Computed values

Crystal & Symmetry & Case & Functional & Remark & Result & experimental value \\
\hline
Cu$_2$FeCl$_4$ & I$\bar{4}$2m & - & PBEsol+DMFT & - & largest persistent d-electron local moment in the paramagnet 3.880 μB; instantaneous d-shell moment (maximum over sites) 3.897 μB & - \\
PbGe$_3$Se$_2$Te$_2$ & Cm & - & PET-OMat-S (machine-learned potential) & - & V/N 28 A^3/atom & - \\
ordered AlAs$_{0.25}$Sb$_{0.75}$ & P$\bar{4}$m2 & - & DFT-PBEsol & - & orientationally averaged effective hole mass (harmonic average) 0.181 mₑ; Voigt–Reuss–Hill shear modulus 30.64 GPa; E$_{VRH}$ 78.07 GPa; elastic constant C$_{11}$ 104.7 GPa; elastic constant C$_{12}$ 25.27 GPa & - \\
CsIrS2 & R-3m & - & DFT-r2SCAN & - & heat of formation -0.5 eV per atom & - \\
MgZrAuZn & F$\bar{4}$3m & same cell size and shape as MgZrAuAg & MS-PBEl & - & calculated E$_g$ 0.0 eV & - \\
MgCdAg2 & Fm-3m & - & DFT (LDA) & - & DOS within ~0.2 eV of E$_F$ 0.265 states/eV per atom; mean magnitude of the group velocity on the Fermi surface 13.71 10⁵ m/s & - \\
V$_3$Mo$_3$Ge$_2$Si & P$\bar{6}$2m & - & SevenNet-0 (machine-learned potential) & - & compression modulus 194 GPa & - \\
YScSn & P4/nmm & - & HSEsol & - & calculated E$_g$ 0.0 eV & - \\
HgO & P3221 & +1.6% uniaxial strain along [0001] & r2SCAN+D3(BJ) & without LO-TO splitting & highest optical phonon frequency at Γ 598 cm⁻¹ & - \\
rhombohedral LaFeO3 & R-3c & -1.2% biaxial strain in the (0001) plane & BEEF-vdW & - & DOS within ~0.2 eV of E$_F$ 0.592 states/eV per atom; degree of spin polarisation around E$_F$ -56.08 %; maximum atom-resolved spin moment 2.936 μB & unstrained LaFeO3 (orthorhombic perovskite, Pnma): ordered moment 4.6 μB (for Fe) \\
In3Al2P4As & Imm2 & - & DFT-PBEsol & - & orientationally averaged effective hole mass (harmonic average) 0.207 mₑ; Voigt–Reuss–Hill shear modulus 35.60 GPa; E$_{VRH}$ 91.67 GPa; polycrystalline Poisson's ratio ν (Hill average) 0.287; H$_V$ (empirical estimate) 5.376 GPa & - \\
InGe & P4/mmm & - & HISS & without LO-TO splitting & highest optical phonon frequency at Γ 129 cm⁻¹ & - \\